crystal, symmetry, case, method, remark, result, experiment
orthorhombic TiNi3AlGa, Pmm2, -, PET-OMat-S (machine-learned potential), doubtful; without LO-TO splitting, maximum zone-center phonon frequency (no LO-TO splitting) 307 cm-1, -
tetragonal Li10Zn4O9, P4_2/nmc, +1% biaxial strain in the (001) plane, r2SCAN+D3(BJ)-ATM, -, hole effective mass (harmonic mean over directions) 1.864 m_e; energy difference ΔE with respect to the unstrained lattice 1.150 meV per atom; ⟨σ∥⟩ (tension positive) 1.963 GPa, -
stannite-type Cu2CdSnTe4, -, +3% uniaxial strain along [100], r2SCAN0, -, "calculated direct gap Eg,dir 1.345 eV", -
trigonal MgYRh2Ga2, P-3m1, -, DFT (r2SCAN), -, volume 17.6 Å^3/atom, -
monoclinic Ca2LaInS4, P2/m, +2.4% biaxial strain in the (001) plane, DFT-PBEsol, -, energy difference ΔE with respect to the unstrained lattice 5.721 meV per atom; ⟨σ∥⟩ (tension positive) 1.555 GPa, -
AgC2S2O6F6, P-1, -, r2SCAN+D3(BJ), -, volume 13.2 Å^3/atom, "volume = 13.86 Å³/atom (293 K, diffraction)"
rhombohedral HfTiNi2Si2, R3m, "-1.5% biaxial strain in the (0001) plane, other dimensions held", DFT-PBEsol, -, me* 0.71 m_e, -
Ba4Hf3Te10, I4/mmm, -, PET-MAD-S 1.6 (machine-learned potential), without LO-TO splitting, maximum zone-center phonon frequency (no LO-TO splitting) 176 cm-1, -
monoclinic Ca5Cd, C2/m, -, DFT-PBEsol, -, density of electronic states g(E) within roughly 0.2 eV on either side of the Fermi level 1.058 states/eV per atom; Hill-averaged shear modulus GH 9.81 GPa; Hill Young's modulus EH 25.31 GPa; Poisson's ratio (Hill) 0.290; polycrystalline longitudinal sound velocity 3.714 km/s; transverse acoustic velocity vT in polycrystalline form 2.020 km/s, -
trigonal HfTiFe4, P-3m1, -, MACE-MPA-0 (machine-learned potential), -, second-order elastic constant C44 53.86 GPa; Poisson's ratio (Hill) 0.322; polycrystalline longitudinal sound velocity 5.106 km/s; transverse acoustic velocity vT in polycrystalline form 2.615 km/s; θD from the mean sound velocity 365.4 K, -
monoclinic Cu2ZnSi2, C2/m, -1% biaxial strain in the (001) plane, r2SCAN+D4, -, density of electronic states g(E) within roughly 0.2 eV on either side of the Fermi level 0.274 states/eV per atom, -
triclinic C34H44, P-1, at 1.5 GPa, rVV10, doubtful: the cell isn't fully relaxed, calculated E_gap 1.37 eV, -
TaAl2, P6422, -, r2SCAN+SOC, -, density of electronic states g(E) within roughly 0.2 eV on either side of the Fermi level 0.598 states/eV per atom, -
tetragonal Pd4InSn2Sb, I4/mmm, -, DFT-PBEsol, -, calculated E_gap 0.00 eV, -
Li10SiP2Se12, P42mc, "+1% uniaxial strain along [100], other dimensions held", hybrid DFT (HSE06), -, me* 0.47 m_e, -
rhombohedral AuPd4, R-3m, -, DFT-PBEsol, -, density of electronic states g(E) within roughly 0.2 eV on either side of the Fermi level 1.735 states/eV per atom; relative energy vs. the I4/mmm polymorph 9.90 meV per atom, -